| compound | space group | system | theory | remark | result | observed |
|---|---|---|---|---|---|---|
| NbMoWReSe8 | Pmm2 | - | PET-OMat-S (machine-learned potential) | doubtful: it includes the strain energy of another functional's geometry | formation enthalpy -0.55 eV/atom | - |
| AuCo2InSn4 | P-3m1 | - | DFT-PBEsol | - | density of states N(E) averaged over approximately E_F ± 0.2 eV 0.574 states/eV per atom; Voigt–Reuss–Hill shear modulus 42.76 GPa; Young's modulus (Voigt–Reuss–Hill average) 112.1 GPa; C11 151.5 GPa; C12 69.45 GPa; C13 70.93 GPa | - |
| Hf2SeS | P-3m1 | - | MACE-MPA-0 (machine-learned potential) | - | bulk elastic modulus 147 GPa | - |
| half-Heusler ErNiSb | F-43m | +1% biaxial strain in the (110) plane | DFT-HSE06 | - | largest on-site spin moment 3.018 μ_B; strain energy E_s 2.561 meV atom⁻¹; direction-averaged in-plane stress σ_ip (positive for tension) 1.944 GPa | - |
| GaSeS | P1 | - | rev-vdW-DF2 | - | calculated E_g (direct) 0.760 eV | - |
| Zn4GaAlO7 | P6_3/mmc | on the lattice of Zn4InAlO7 | HSE03 | - | calculated VBM–CBM gap 2.56 eV | - |
| AsSb5 | Cm | -1.6% biaxial strain in the (001) plane | HSE06+D3(BJ) | doubtful | calculated E_g (direct) 0.305 eV | - |
| Ca2Pt2Hg | Immm | on the lattice of Ca2Pt2Zn | DFT-PBEsol | - | density of states N(E) averaged over approximately E_F ± 0.2 eV 0.429 states/eV per atom; Voigt–Reuss–Hill shear modulus 31.90 GPa; Young's modulus (Voigt–Reuss–Hill average) 87.90 GPa; Poisson's ratio ν_H in the Hill approximation 0.378; isotropic aggregate V_P 3.856 km s⁻¹; isotropic aggregate V_S 1.710 km s⁻¹ | - |
| PdPbI6 | R-3m | -0.75% biaxial strain in the (0001) plane | DFT-r2SCAN | doubtful: the k-mesh, or the interpolation on it, may be too coarse | density of states N(E) averaged over approximately E_F ± 0.2 eV 0.406 states/eV per atom | - |
| β-HgS | F-43m | +0.75% biaxial strain in the (001) plane | DFT-HSE06 | doubtful: the k-mesh, or the interpolation on it, may be too coarse | cell volume per atom 26.2 A^3/atom | unstrained HgS (F-43m): volume 25.05 Å³/atom (diffraction) |
| Mg4Sn3GeN8 | P1 | - | DFT-r2SCAN | - | lattice constant a 5.394 Å; b lattice parameter 5.811 Å; c lattice constant 6.814 Å; D_calc 4.960 g/cm³; average nearest-neighbor distance ⟨d_NN⟩ 2.006 Å | - |
| Lu6Se5 | C2/m | +1.6% biaxial strain in the (001) plane | DFT-r2SCAN | - | lattice constant a 6.915 Å; b lattice parameter 11.96 Å; c lattice constant 6.710 Å; D_calc 9.238 g/cm³; average nearest-neighbor distance ⟨d_NN⟩ 2.800 Å; smallest first-neighbour distance of lutetium 2.798 Å | - |
| Hf2RuPdBi2 | I-42d | - | AM05 | - | calculated E_g (direct) 0.320 eV | - |
| ScInPbBr6 | P312 | - | WC | doubtful | electron effective mass m* 2.38 m0 | - |
| NbMoSe4 | P-3m1 | +1.5% uniaxial strain along [11-20] | rev-vdW-DF2 | - | cell volume per atom 21.4 A^3/atom | - |
| alpha-CF4 | C2/c | at 8 GPa | rVV10 | - | electron effective mass m* 0.66 m0 | - |